U2Co2In (P4/mbm): calculated and measured properties

Lattice constant a
- calculated, PBEsol: 7.325 Å
- calculated, r²SCAN: 7.386 Å
- lab: 7.361 Å (X-ray diffraction)

Lattice constant c
- calculated, PBEsol: 3.231 Å
- calculated, r²SCAN: 3.249 Å
- lab: 3.431 Å (X-ray diffraction)